formula	space group	case	theory	remark	result	expt.
W2ZrTaC3	R3m	-	PET-OMat-S (machine-learned potential)	-	bulk modulus K 256 GPa	-
PN2Cl5	P1	-	r2SCAN+D3(BJ)	-	calculated energy band gap 3.25 eV	-
PbMg2Cl6	P-31m	+3% biaxial strain in the (0001) plane, other dimensions held	PET-OMAD-S (machine-learned potential)	-	strain energy 11.83 meV atom⁻¹; half-trace of the in-plane stress tensor (compression negative) 2.382 GPa	-
BaTeSe2	P4mm	-	HSE06	-	enthalpy of formation -1.13 eV atom⁻¹	-
CdNi2Sc	Fm-3m	on the lattice of ScPd2Cd	r²SCAN	-	net magnetic moment μ 0.17 μ_B/atom	-
TiBaO3	Amm2	+3.6% shear strain between [001] and [010]	HSE06	-	calculated energy band gap 3.66 eV	unstrained TiBaO3 (P4mm): band gap = 3.2 eV
CdTl5Fe	Ama2	-	SevenNet-l3i5 (machine-learned potential)	doubtful: it relaxed to a cell whose proportions differ from the given one's by over 8%	V/N 27.5 Å3/atom	-
ScZrC4	P6/mmm	-	PBEsol	-	elastic stiffness coefficient c33 312.2 GPa; elastic stiffness coefficient c44 146.4 GPa; Poisson's ratio (Voigt–Reuss–Hill average) 0.356; longitudinal wave velocity of the polycrystalline aggregate 7.978 km s⁻¹; polycrystalline transverse sound velocity 3.772 km s⁻¹; θ_D from elastic constants 617.7 K	-
Zn3Ni2Ti	P4/mmm	-	r²SCAN	-	density of states within about 0.2 eV of the Fermi energy 0.672 states/eV per atom	-
Pt6Sr2Si	C2/m	-	PBEsol	-	avg. NN distance at the Sr site (17 neighbors) 3.282 Å	-
C9H5N	P-1	at 4 GPa	r2SCAN+D3(BJ)	doubtful	electron effective mass 2.10 m_e	-
Zn6TiLu5	Immm	-	r²SCAN	-	bulk modulus K 76 GPa	-